| Compound | Space group | System | measured | Functional | Result |
|---|---|---|---|---|---|
| LiFeCr2O8 | P-4 | - | - | PBE0 | magnetization M 0.00 μB per atom |
| Ba2Lu2O4Te | P-1 | - | - | DFT-PBE | computed energy band gap 2.24 eV |
| Cs2NbVBr6 | P-3m1 | element: Nb | - | r²SCAN+U+rVV10 | principal EFG component V_zz at Nb -0.04 10²¹ V/m²; Nb quadrupolar asymmetry parameter η_Q 0.34; quadrupole coupling of ⁹³Nb 0.31 MHz; position of the highest-frequency line in the Nb-93 NQR spectrum 0.05 MHz |
| K2(ClO2)(ClO4) | P21/m | - | - | DD-r²SCANH | excess of the smallest direct bandgap over the fundamental bandgap at the DD-r2SCANH level 0.00 eV |
| perovskite strontium tin oxide | Pnma | - | - | r²SCANh | E_f -2.48 eV/atom |
| KBa3CuO4 | I4mm | - | - | DFT-HSE06 | computed minimum direct band gap 3.59 eV |
| La2O2Br | P4/nmm | - | - | r²SCAN+rVV10 | magnetization M 0.00 μB per atom |
| lithium metaantimonate (LiSbO3) | R-3 | - | - | DFT-r2SCAN | magnetization M 0.00 μB per atom |
| Li3Mn3SiAs2 | P-62m | - | - | DFT-r2SCAN | E_f -0.36 eV/atom |
| Pt2RhO6 | Pnnm | - | - | a test of r²SCAN's magnetic order (no splitting calculated) | average altermagnetic splitting ⟨ΔE⟩ from HSE06 0.000 eV |
| Nb5Rh3N | P63/mcm | - | - | DFT-r2SCAN | magnetization M 0.00 μB per atom |
| Mg2CoO4 | Fd-3m | - | - | r²SCAN+U | computed minimum direct band gap 1.38 eV |
| PbSnF4 | P3121 | - | PbSnF4 (tetragonal, P4/nmm): density 6.57 g/cm³ (X-ray density) | DFT-PBE | crystal density 6.19 g/cm3; E_hull (compound itself excluded from the hull) 34 meV atom⁻¹; E_coh 4.08 eV/atom |
| Hf2BCl2 | P-3m1 | - | - | r²SCAN+rVV10 | magnetization M 0.00 μB per atom |
| cubic calcium metagermanate perovskite | Pm-3m | - | CaGeO3 (perovskite, Pnma): density 5.17 g/cm³ | r²SCAN+rVV10 | crystal density 5.17 g/cm3; E_hull (compound itself excluded from the hull) 94 meV atom⁻¹; E_coh 5.47 eV/atom |
| Na3LuSb2 | P-3m1 | - | - | DFT-r2SCAN | crystal density 5.24 g/cm3; E_coh 2.79 eV/atom |
| AgIn3SnP4 | R3m | - | - | r²SCAN+rVV10 | magnetization M 0.00 μB per atom |
| U2Ni2Sn | P4/mbm | - | - | DFT-r2SCAN | crystal density 12.02 g/cm3; E_hull (compound itself excluded from the hull) 60 meV atom⁻¹; E_coh 4.97 eV/atom; DOS at the Fermi level 0.79 per eV per atom |
| rock-salt cobaltous oxide | - | - | density 6.4 g/cm³ (CoO(I), NaCl structure) | r²SCAN+U | crystal density 6.43 g/cm3 |
| Cr2VO5 | Cc | - | - | r²SCAN+U | maximum local moment m_max 2.44 μ_B |
| SrIr2Ga3 | P6/mmm | - | - | DFT-r2SCAN | crystal density 10.28 g/cm3; E_coh 4.57 eV/atom; DOS at the Fermi level 0.43 per eV per atom |
| Fr5Cu4O9 | Immm | - | - | DFT-r2SCAN | maximum local moment m_max 0.88 μ_B; saturation magnetisation μ_0M_s 0.00 T; energy of the lowest non-ferromagnetic order relative to the ferromagnetic state -67 meV per magnetic atom |
| monoclinic AlNbO4 | C2/m | - | - | DFT-HSE06 | E_f -2.95 eV/atom |
| MnCuSb2 | P-3m1 | - | - | DFT-r2SCAN | magnetization M 0.00 μB per atom |
| Ti4AlAs | I422 | - | - | DFT-r2SCAN | magnetization M 0.00 μB per atom |
| BaAtI | P4/nmm | - | - | r²SCAN+rVV10 | average volume per atom 44.5 Å3/atom |
| HgMn4Te4 | I4/mmm | - | - | DFT-r2SCAN | magnetization M 0.00 μB per atom |
| potassium ozonide (KO3) | I4/mcm | compare: mixture | volume 16.35 Å³/atom (diffraction), formation enthalpy -62.2 kcal/mol (298 K) | DFT-PBEsol | volume calculated with the PBEsol functional 16.44 Å3/atom; formation energy calculated with the PBEsol functional -0.687 eV/atom; maximum atomic moment m_max at the PBEsol level 0.27 μ_B |
| tetragonal bismuth(III) oxyiodide | P4/nmm | - | - | DFT-PBEsol | temperature derivative of the energy gap near 300 K at constant lattice parameters -0.490 meV/K; clamped-ion dielectric permittivity within GGA-PBEsol 7.6; ε_0 (PBEsol) 38.3; average polar phonon energy (PBEsol) 27 meV |
| CuGaF6 | P321 | - | - | DFT-PBE | crystal density 4.52 g/cm3; E_hull (compound itself excluded from the hull) 46 meV atom⁻¹; E_coh 3.56 eV/atom |
| ordered HgTe0.5Se0.5 | P-4m2 | - | - | r²SCAN+rVV10 | magnetization M 0.00 μB per atom |
| PbCdBr4 | R-3m | - | - | HSE06+D3 | average volume per atom 30.8 Å3/atom |